- InGa5AlP7 (R3m): HSE06 hybrid DFT volume per atom 21.1 Å3/atom
- In2PSb (R3m): r2SCAN meta-GGA volume per atom 30.3 Å3/atom
- LaRu2P2 (I4/mmm): r2SCAN meta-GGA volume per atom 17.8 Å3/atom
- SnGe5Si2 (Pmm2): DFT-LDA volume per atom 22.5 Å3/atom
- HfInS2 (R-3m): DFT (PBEsol) volume per atom 23.3 Å3/atom
- Bi4O7 (P-1), ε_biax = +1.5% in the (100) plane: r2SCAN meta-GGA volume per atom 16.0 Å3/atom [measured: unstrained Bi4O7 (P-1): volume 15.47 Å³/atom (diffraction)]
- Sr2Ca2Mg2SbAsP2 (Cm): HISS volume per atom 26.7 Å3/atom
- InAl3NSb3 (R3m): r2SCAN meta-GGA volume per atom 24.5 Å3/atom
- Ba4N2HBr (R-3m): r2SCAN+D3(BJ)-ATM volume per atom 26.3 Å3/atom
- SiP (R3m): SevenNet-l3i5+D3(BJ) (machine-learned potential) volume per atom 19.6 Å3/atom [measured: SiP (Cmc21): volume 20.64 Å³/atom (293 K, diffraction)]
- NbRh (P21/m): optB86b-vdW volume per atom 15.9 Å3/atom [measured: NbRh (P4/mmm): volume 15.38 Å³/atom (diffraction)]
- Li2MnSnSe4 (I-4), ε_biax = -3% in the (001) plane: r2SCAN meta-GGA volume per atom 24.9 Å3/atom
- Na4Be4AsP3 (I4mm): DFT (PBEsol) volume per atom 15.9 Å3/atom
- SrCuAs (P63/mmc): HSE06 hybrid DFT volume per atom 22.6 Å3/atom
- LiScSe2 (P-3m1): PET-OMAD-S (machine-learned potential) volume per atom 19.9 Å3/atom
- cubic perovskite CsCaBr3 (Pm-3m): DFT (PBEsol) volume per atom 36.0 Å3/atom